Calculated properties

Crystal & Symmetry & System & Method & Remark & Highest Γ-point phonon frequency [cm^-1] & measured \\
\hline
orthorhombic In4Cu2SbAsTe4 & #21 & - & r²SCAN & without LO-TO splitting & 206 & - \\
monoclinic PbCaO3 & #12 & - & GGA-PBEsol & without LO-TO splitting & 611 & - \\
tetragonal Zn2La3Ba & #99 & - & HSE06 & without LO-TO splitting & 125 & - \\
LiAgGa2S4 & I-42m & +2.4% biaxial strain in the (001) plane, other dimensions held & GGA-PBEsol & without LO-TO splitting & 361 & - \\
Ti4N & Cmmm & - & GGA-PBEsol & without LO-TO splitting & 611 & - \\
Ga2Al4N5P & P3m1 & +1.5% biaxial strain in the (11-20) plane & PET-OMat-S (machine-learned potential) & without LO-TO splitting & 772 & - \\
tetragonal In2P3N5 & #119 & external pressure of 2 GPa & r²SCAN & without LO-TO splitting & 523 & - \\
tetragonal ordered CaS0.5Te0.5 & #123 & - & HSE06 & without LO-TO splitting & 237 & - \\
CoCu5 & P4/mmm & +1.5% uniaxial strain along [001] & r²SCAN & without LO-TO splitting & 256 & - \\
zinc-blende GaN & F-43m & +0.75% uniaxial strain along [111] & r²SCAN & without LO-TO splitting & 547 & unstrained GaN (F-43m): highest zone-centre phonon 552 cm⁻¹ \\
W2P3 & P63/mmc & - & optPBE-vdW & without LO-TO splitting & 380 & - \\
orthorhombic Al2InSbAs2 & #71 & - & PET-OMAD-S (machine-learned potential) & without LO-TO splitting & 250 & - \\
Zr3Rh & Pm-3n & - & GGA-PBEsol & without LO-TO splitting & 250 & - \\
tetragonal RhTi2 & #139 & biaxial ε_∥ = +1%, (100) plane & AM05 & without LO-TO splitting & 341 & - \\
tetragonal Rh2BaGeAs & #107 & under biaxial strain of +3% in the (001) plane, other dimensions fixed & GGA-PBEsol & without LO-TO splitting & 237 & - \\
tetragonal TlAlGa4Ni6 & #139 & - & GGA-PBEsol & without LO-TO splitting & 250 & - \\
orthorhombic Al2SrO4 & #62 & - & GGA-PBEsol & without LO-TO splitting & 749 & - \\
BeHgS2 & P-4m2 & - & GGA-PBEsol & without LO-TO splitting & 532 & - \\
monoclinic Hg2Cd2Mg2TeS5 & #5 & +3% axial strain in the [010] direction & HSE06 & without LO-TO splitting & 340 & - \\
tetragonal Mg4RbP2As & #123 & +2.4% axial strain in the [100] direction & PBEsol+D3(BJ) & without LO-TO splitting & 368 & - \\
monoclinic BaSiSe3 & #12 & - & r2SCAN+D4 & without LO-TO splitting & 472 & - \\
monoclinic In2ScS4Br & #12 & at the lattice parameters of ScBi2S4Br & r²SCAN & without LO-TO splitting & 289 & - \\
hexagonal Zn3Ni2Zr & #191 & - & GGA-PBEsol & without LO-TO splitting & 344 & - \\
SrSnWO6 & P312 & - & PBE0-1/3 & without LO-TO splitting & 821 & - \\
SrNiCu2 & R3m & - & GGA-PBEsol & without LO-TO splitting & 262 & - \\
Cu3AsS4 & P-43m & +1.6% biaxial strain in the (001) plane & GGA-PBEsol & without LO-TO splitting & 326 & - \\
hexagonal MoWS2Se2 & #187 & - & r2SCAN+D3(BJ) & without LO-TO splitting & 430 & - \\
orthorhombic Be2CdS2Se & #44 & - & r²SCAN & without LO-TO splitting & 559 & - \\
monoclinic Ca3NF3 & #11 & - & r²SCAN & without LO-TO splitting & 511 & - \\
In3GaSe2S2 & R3m & at 6 GPa & LDA & without LO-TO splitting & 324 & - \\
monoclinic ordered Si1.5Ge0.5C3 & #8 & biaxial ε_∥ = +1.5%, (100) plane & HSE06 & without LO-TO splitting & 980 & - \\
rhombohedral SnBaF6 & #166 & at the lattice parameters of BaIrF6 & r²SCAN & without LO-TO splitting & 596 & - \\